Calculated properties

compound & symmetry & system & measured & method & result \\
\hline
cubic BaOs4P12 & Im-3 & - & - & PBE & density 7.72 g/cm³; energy above competing phases 26 meV/atom; cohesive energy 5.08 eV/atom; states at Fermi level 0.36 per eV per atom \\
tetragonal BaY2BeO5 & I4/mcm & - & - & r2SCAN & volume 12.4 Å³/atom \\
NbS2Br2 & C2/m & - & - & r2SCAN & density 4.06 g/cm³; energy above competing phases -39 meV/atom; cohesive energy 4.01 eV/atom \\
tetragonal Sc4AlAs & I422 & - & - & r2SCAN & density 3.69 g/cm³; energy above competing phases 121 meV/atom; cohesive energy 4.39 eV/atom; states at Fermi level 0.95 per eV per atom \\
orthorhombic Lu2Mn6O9 & Cmc2_1 & - & - & r2SCAN+U & largest atomic moment 4.22 μB; magnetisation 0.00 T; lead of parallel spins over the best other order -49.6 meV per magnetic atom \\
orthorhombic AgN2Cl2 & Pnma & - & - & PBEsol & largest atomic moment 0.31 μB; magnetisation 0.00 T; lead of parallel spins over the best other order -9 meV per magnetic atom \\
tetragonal MgAu2S2 & I-42d & - & - & HSE06 & calculated least direct gap 2.65 eV \\
orthorhombic CsBaBr2Cl & Pnma & - & - & PBE & volume 41.6 Å³/atom \\
tetragonal TiSiO4 (titanium orthosilicate) & I4_1md & - & - & HSE06 & volume 9.0 Å³/atom \\
tetragonal Li4BN2(N3) & P4/mmm & - & - & r2SCAN, of the electrons alone & refractive index 1.697; birefringence 0.456 \\
Li5Cu2Al & P-4m2 & no spin & - & PBE & density 2.53 g/cm³; cohesive energy 2.41 eV/atom; states at Fermi level 0.38 per eV per atom \\
cubic ScRu2Ga & Fm-3m & - & - & PBE & volume 15.1 Å³/atom \\
triclinic Na2S2O8 (sodium peroxodisulfate) & P-1 & - & volume 12.66 Å³/atom (150 K, diffraction) & r2SCAN & volume 12.8 Å³/atom \\
orthorhombic Mn11SiO24 & Cmmm & - & - & r2SCAN+U & volume 9.1 Å³/atom \\
hexagonal LiBe3AlO5 & P6_3mc & - & - & HSE06 & calculated least direct gap 9.13 eV \\
orthorhombic ScVO4 (scandium orthovanadate) & Cmcm & - & ScVO4 (I41/amd): density 3600 kg/m³, or 3.6 g/cm³ & r2SCAN & density 3.40 g/cm³; energy above competing phases 13 meV/atom; cohesive energy 6.47 eV/atom \\